crystal	symmetry	case	theory	remark	result	experiment
hafnium mononitride (HfN)	Fm-3m	suspended 0.43 nm diameter [110]-oriented nanowire, 4-atom Hf2N2 repeat unit	r²SCAN	magnetic here, unlike the bulk, perhaps spuriously	calculated band gap 0.99 eV	undoped HfN (Fm-3m): band gap = 0 eV (a metal, no gap)
amorphous 4:1:1 indium-gallium-zinc oxide	-	O atom (bonded to 1 In, 1 Ga and 1 Zn; 3.16 Å from the defect) at an O vacancy (charge 0; the missing O was bonded to 2 In and 1 Ga; nearest metals In at 1.3 Å, In at 1.9 Å, Ga at 2.6 Å, Zn at 3.1 Å and In at 3.9 Å)	r²SCAN	not checked against measurements; a learned potential made the glass; with the core hole its sign may differ	initial-state O 1s binding-energy shift (relative to its element's mean in the defect-free film) -0.19 eV; initial-state O 1s binding-energy shift (relative to the same atom without the defect) 0.02 eV	-
ordered Mg0.5Zn0.5O	Pmc21	scandium dopant on a zinc site (Sc_Zn), chemically ordered alloy	r²SCAN	-	Bader charge of the Sc atom (defect charge +1) 2.03 e	-
amorphous indium zinc oxide with an atomic In:Zn ratio of 1:1	-	Zn atom (bonded to 4 O; 3.37 Å from the defect) at an O vacancy holding one H (charge +1; as H on metal; the missing O was bonded to 1 In and 2 Zn; nearest metals Zn at 1.7 Å, Zn at 1.9 Å, In at 2.2 Å, Zn at 3.3 Å and Zn at 3.5 Å)	HSE06 on r2SCAN geometries	such values missed their lab check; a learned potential made the glass	quadrupole coupling C_Q of ⁶⁷Zn 25.6 MHz	-